Calculated properties

- hexagonal diamond Si [P63/mmc], +1.5% uniaxial strain along [11-20]: HSE calculated E<sub>g</sub>^dir 1.518 eV [measured: unstrained Si (Fd-3m): smallest direct gap = 3.37 eV (298 K)]
- orthorhombic AlIn<sub>2</sub>NP<sub>2</sub> [Imm2]: SevenNet-l3i5 (machine-learned potential) ΔH<sub>f</sub> -0.24 eV/atom
- orthorhombic B<sub>3</sub>N<sub>2</sub>P [Imm2]: PET-OMAD-S (machine-learned potential) bulk modulus 264 GPa
- hexagonal CuZn [P6<sub>3</sub>/mmc]: rev-vdW-DF2 density of states N(E) averaged over approximately E<sub>F</sub> ± 0.2 eV 0.315 states/eV per atom
- cubic F<sub>6</sub>K<sub>2</sub>NaRh [Fm-3m]: GW (G₀W₀@PBE) calculated E<sub>g</sub>^dir 5.856 eV
- rhombohedral BiTe<sub>2</sub>Tl [R-3m]: PET-OMAD-S (machine-learned potential) bulk modulus 32 GPa
- NiSi3P4 [I-42m], +2% biaxial strain in the (001) plane: GGA-PBEsol mean atomic volume 17.7 Å^3/atom [measured: unstrained NiSi3P4 (I-42m): volume = 17.22 Å³/atom (diffraction)]
- TaHfC2 [P-3m1]: GGA-PBE lowest optical phonon frequency at Γ (imaginary shown as negative) 40.38 1/cm
- tetragonal Ga<sub>2</sub>N<sub>3</sub>Y [I-4m2]: GGA-PBEsol bulk modulus 153 GPa
- rock salt HRb [Fm-3m]: GGA-PBE mean atomic volume 27.7 Å^3/atom [measured: volume = 27.35 Å³/atom (298 K, diffraction)]
- trigonal CN<sub>2</sub>NbTi<sub>2</sub> [P3m1]: r²SCAN C<sub>33</sub> 516.7 GPa, C<sub>44</sub> 212.2 GPa, Poisson's ratio (Voigt–Reuss–Hill average) 0.229, longitudinal sound speed in the polycrystalline material 9.396 km s⁻¹, transverse acoustic velocity v<sub>T</sub> in polycrystalline form 5.568 km s⁻¹, Debye temperature from elastic constants 849.0 K
- 2H-CSi, +2.4% uniaxial strain parallel to [0001]: GGA-PBEsol (remark: without LO-TO splitting) highest optical phonon frequency at Γ 790 1/cm [measured: unstrained CSi (3-layer polytype, F-43m): highest zone-centre phonon = 795 cm⁻¹ (Raman)]
- hawleyite (CdS): PBE+D3(BJ) shear modulus (VRH average) 15.84 GPa, Young's modulus (Voigt–Reuss–Hill average) 43.53 GPa, total energy per atom referenced to the wurtzite (B4) structure 0.58 meV/atom, Poisson's ratio (Voigt–Reuss–Hill average) 0.374, longitudinal sound speed in the polycrystalline material 4.096 km s⁻¹ [measured: CdS (P63mc): shear modulus = 15 GPa, Young's modulus = 42 GPa, longitudinal speed of sound = 4.25 km/s (single crystal, low temperature, resonant Brillouin scattering); CdS (hexagonal, P63mc): Poisson's ratio = 0.38 (polycrystal, 293 K)]
- hexagonal LiO [P63/mmc], +1.5% biaxial strain in the (11-20) plane: GGA-PBEsol lowest optical phonon frequency at Γ (imaginary shown as negative) 119.7 1/cm
- CdBeSSe [P3m1]: HSE06+D3(BJ) calculated electronic band gap 2.04 eV
- tetragonal Sb<sub>2</sub>Ti [I4/mcm], +1.5% biaxial (001) strain at constant perpendicular cell length: GGA-PBEsol (remark: doubtful) e-ph resistivity at 300 K (I ∥ ab) 62.06 μΩ cm, e-ph resistivity at 300 K (I ∥ c) 40.63 μΩ cm, electron-phonon coupling constant λ 0.105, electronic mean free path ℓ at 300 K 15.85 nm
- tetragonal AlN<sub>2</sub>Ti [P-4m2]: LDA (remark: doubtful: it includes the strain energy of another functional's geometry) ΔH<sub>f</sub> -1.58 eV/atom
- tetragonal InN<sub>2</sub>Sc [P4/nmm]: SevenNet-0 (machine-learned potential) lowest optical phonon frequency at Γ (imaginary shown as negative) 107.0 1/cm
- cubic CdS<sub>4</sub>Zn<sub>3</sub> [P-43m]: Stillinger-Weber (force field) mixing energy relative to ZnS and CdS in the F-43m structure 9.970 meV/atom
- L12 ScGa3 [Pm-3m]: PET-OMAD-S (machine-learned potential) mean atomic volume 16.5 Å^3/atom [measured: volume = 17.17 Å³/atom (diffraction)]
- Cs3Sb [P63/mmc]: GGA-PBEsol mean atomic volume 53.0 Å^3/atom
- orthorhombic CSiW<sub>2</sub> [Pmm2]: SCAN mean atomic volume 12.9 Å^3/atom
- t-O<sub>2</sub>Zr, at 5 GPa: PET-MAD-S 1.6 (machine-learned potential) mean atomic volume 11.0 Å^3/atom [measured: O2Zr (P42/nmc) at ambient pressure: volume = 11.16 Å³/atom (diffraction)]
- rock salt BrK [Fm-3m]: PW91 calculated electronic band gap 4.50 eV [measured: band gap = 7.4 eV]
- rhombohedral Ga<sub>2</sub>NP [R3m], constrained to the Al<sub>2</sub>NP lattice: GGA-PBEsol mean nearest-neighbour (NN) spacing 2.043 Å, mean radius of the first coordination shell around the gallium site 2.033 Å
- trigonal Al<sub>3</sub>AsSb<sub>2</sub> [P3m1], +3% uniaxial strain parallel to [0001]: PET-OMAD-S (machine-learned potential) strain energy 7.064 meV/atom, stress along the uniaxial loading direction (positive for tension) 2.805 GPa
- CuAu-ordered AlGaN<sub>2</sub>, (001) biaxial strain, ε = -0.5%: PET-MAD-S 1.6 (machine-learned potential) strain energy 0.494 meV/atom, ⟨σ<sub>∥</sub>⟩ (tension positive) -1.461 GPa
- beta-Sn [I4<sub>1</sub>/amd]: LDA (VWN) density of states N(E) averaged over approximately E<sub>F</sub> ± 0.2 eV 0.472 states/eV per atom, mean Fermi speed 12.82 10⁵ m/s
- cubic La<sub>3</sub>PbTe<sub>4</sub> [Pm-3m]: PET-OMAD-S (machine-learned potential) bulk modulus 63 GPa
- B11 AgZr [P4/nmm]: r²SCAN resistivity ρ at 300 K 16.2 μΩ cm
- trigonal CuSn<sub>2</sub> [P-3m1]: r²SCAN density of states N(E) averaged over approximately E<sub>F</sub> ± 0.2 eV 0.408 states/eV per atom, mean Fermi speed 11.46 10⁵ m/s
- B2 BePd: PET-OMAD-S (machine-learned potential) longitudinal sound speed in the polycrystalline material 5.486 km s⁻¹, transverse acoustic velocity v<sub>T</sub> in polycrystalline form 2.760 km s⁻¹, Debye temperature from elastic constants 414.9 K